{"compound": "Ni4As3Se5", "space_group": "R3", "method": "r2SCAN+rVV10, with independent particles", "k_film(193 nm)": 1.63, "film n at 193 nm": 1.54, "thickness for OD 3 at 193 nm [nm]": 67}
{"compound": "La2N2S", "space_group": "C2/m", "method": "HSE", "calculated energy band gap [eV]": 0.5}
{"compound": "CaNiGa2", "space_group": "Cmcm", "system": "(130) surface, no spin", "method": "r²SCAN", "vacuum work function [eV]": 3.6}
{"compound": "Nb4ZrSr2O9", "space_group": "P4/mmm", "method": "r²SCAN", "spin polarization of the current (negative for minority spin) [%]": 0.00, "smallest principal plasma frequency [eV]": 0.83, "largest plasma energy ħω_p along any direction [eV]": 2.59, "ρλ product [10⁻¹⁶ Ω m²]": 45.4, "resistivity times electron mean free path along the axis where the product is smallest [10⁻¹⁶ Ω m²]": 33.6, "product of bulk resistivity and mean free path along the least favourable axis [10⁻¹⁶ Ω m²]": 150.7}
{"compound": "ordered ZnSe0.5S0.5", "space_group": "I-42d", "method": "HSE", "magnetic moment [μ_B/atom]": 0.0}
{"compound": "alpha-TiNBr", "method": "r2SCAN+D4", "mean atomic volume [Å3/atom]": 18, "expt.": "volume 18.26 Å³/atom (diffraction)"}
{"compound": "Sc2Ba3O6", "space_group": "I4/mmm", "method": "r²SCAN", "bulk modulus K [GPa]": 102}
{"compound": "Mn2FeGa3", "space_group": "Cmce", "method": "r²SCAN", "mean atomic volume [Å3/atom]": 14}
{"compound": "BaV2O6", "space_group": "C222", "method": "LDA", "magnetic moment [μ_B/atom]": 0.0}
{"compound": "GaRh12Th4", "space_group": "Im-3m", "method": "r²SCAN", "calculated energy band gap [eV]": 0.0}
{"compound": "Ga7CuSr2", "space_group": "P-4m2", "method": "r²SCAN", "magnetic moment [μ_B/atom]": 0.0}
{"compound": "ZrHfCN", "space_group": "R3m", "method": "r²SCAN", "mean atomic volume [Å3/atom]": 12}
{"compound": "B20 RuSi", "method": "Boltzmann equation in r2SCAN", "off-diagonal fraction κ_OD/κ_L at 300 K (BTE, r2SCAN) [%]": 1.05, "ratio of maximum to minimum directional lattice thermal conductivity at 300 K from the Boltzmann transport equation with the r2SCAN functional": 1.00, "300 K lattice thermal conductivity (LTC) in the lowest-κ direction from r2SCAN Boltzmann transport calculations [W m⁻¹ K⁻¹]": 16.02, "average phonon broadening relative to mode frequency at 300 K from the BTE with the r2SCAN functional [%]": 0.65, "avg. lattice thermal conductivity (LTC) at 300 K with the r2SCAN meta-GGA [W m⁻¹ K⁻¹]": 16.02}
{"compound": "SnLa2Te", "space_group": "I41/amd", "system": "temperature: 300, mass of: Te, mass: 300.0", "method": "Boltzmann equation in r2SCAN, with Te's mass set to 300", "remark": "without scattering by electrons; metallic, and in good metals electrons carry most of the heat; the lattice part leaves out scattering by electrons, so may be too high", "b-axis lattice thermal conductivity at 300 K (BTE, r2SCAN) with the atomic mass of one element changed [W m⁻¹ K⁻¹]": 11.32, "c-axis lattice thermal conductivity at 300 K from the Boltzmann transport equation in r2SCAN with the atomic mass of one element altered [W m⁻¹ K⁻¹]": 5.89}
{"compound": "Rb2InGe4As7", "space_group": "Cm", "method": "r²SCAN", "bulk modulus K [GPa]": 20}
{"compound": "SnGa4Sb2Te", "space_group": "I-42m", "system": "(001) surface plane", "method": "r2SCAN+rVV10", "surface energy [J m-2]": 0.8}
{"compound": "Sc2TeO6", "space_group": "P42/mnm", "method": "r2SCAN, from the elastic constants", "compressional wave speed in the polycrystal [km s⁻¹]": 8.05, "polycrystalline shear wave velocity v_s [km s⁻¹]": 4.43, "Θ_D (elastic) [K]": 634}
{"compound": "InPt7Sb2", "space_group": "I4/mmm", "method": "r2SCAN+rVV10", "calculated energy band gap [eV]": 0.0}
{"compound": "ZnLa2O4", "space_group": "Pnma", "method": "r2SCANh", "calculated energy band gap [eV]": 4.1}
{"compound": "Ni2SiO4", "space_group": "Pnma", "method": "r2SCAN+U", "thermal-conductivity-weighted median phonon mean free path Λ_50 at 300 K (Boltzmann transport, r2SCAN with Hubbard U) [nm]": 59.8, "four-phonon scattering fraction for heat-carrying modes at 300 K from the Boltzmann transport equation with r2SCAN+U [%]": 3.0}
{"compound": "V3KO7", "space_group": "Pmmn", "method": "HSE", "calculated energy band gap [eV]": 1.6}
{"compound": "V3Zn2N", "space_group": "P4132", "method": "r²SCAN", "magnetic moment [μ_B/atom]": 0.0}
{"compound": "In2GeTe", "space_group": "I-42d", "method": "r²SCAN", "ρ_calc [g/cm3]": 5.45, "energy relative to competing phases [meV per atom]": -12, "E_coh [eV atom⁻¹]": 2.98}
{"compound": "BaSiN2", "space_group": "Cmce", "method": "r2SCAN's bands fitted to HSE06's (with spin-orbit coupling)", "E_g used (HSE06+SOC) [eV]": 4.14}
{"compound": "ordered Mg0.2Cd0.8O", "space_group": "I-4", "method": "r²SCAN", "a-axis lattice thermal conductivity at 300 K (r2SCAN, phonon BTE) [W m⁻¹ K⁻¹]": 8.32, "b-axis κ_l at T = 300 K obtained by solving the BTE with the r²SCAN functional [W m⁻¹ K⁻¹]": 8.32, "lattice thermal conductivity along the c axis at 300 K (BTE, r2SCAN) [W m⁻¹ K⁻¹]": 6.60, "phonon mean free path at which the normalized cumulative κ_L reaches 0.5 (BTE with r2SCAN, T = 300 K) [nm]": 86.3, "isotopically pure average lattice thermal conductivity at 300 K (r2SCAN, BTE) [W m⁻¹ K⁻¹]": 7.90, "four-phonon contribution to the total scattering rate of heat-carrying phonons at 300 K (BTE, r2SCAN) [%]": 12.8}
{"compound": "ZnHf2N", "space_group": "P63/mmc", "method": "r2SCAN+rVV10", "ΔE_f [eV atom⁻¹]": -1.1}
{"compound": "BiRhO3", "space_group": "Pnma", "method": "HSE", "calculated E_g^dir [eV]": 1.98}
{"compound": "Cu2CdGeSe3S", "space_group": "Cm", "method": "r²SCAN", "modulus of elasticity in shear [GPa]": 26, "Young's modulus E [GPa]": 69}
{"compound": "hexagonal Li2O2", "space_group": "P63/mmc", "method": "Boltzmann equation in r2SCAN", "off-diagonal fraction κ_OD/κ_L at 300 K (BTE, r2SCAN) [%]": 8.05, "ratio of maximum to minimum directional lattice thermal conductivity at 300 K from the Boltzmann transport equation with the r2SCAN functional": 1.29, "300 K lattice thermal conductivity (LTC) in the lowest-κ direction from r2SCAN Boltzmann transport calculations [W m⁻¹ K⁻¹]": 5.67, "average phonon broadening relative to mode frequency at 300 K from the BTE with the r2SCAN functional [%]": 3.98, "avg. lattice thermal conductivity (LTC) at 300 K with the r2SCAN meta-GGA [W m⁻¹ K⁻¹]": 6.77}
{"compound": "RhAuBi4", "space_group": "P4/mmm", "method": "r2SCAN+rVV10, from the optical spectrum", "plasma frequency of the conduction electrons [eV]": 5.31}
{"compound": "Ni2Ga3", "space_group": "P-3m1", "method": "isotropic Eliashberg theory in r2SCAN", "T_c (isotropic Migdal–Eliashberg) [K]": 0.0}
{"compound": "chalcopyrite ZnGeSb2", "system": "(114) surface plane", "method": "GGA-PBEsol", "surface energy [J m-2]": 0.6}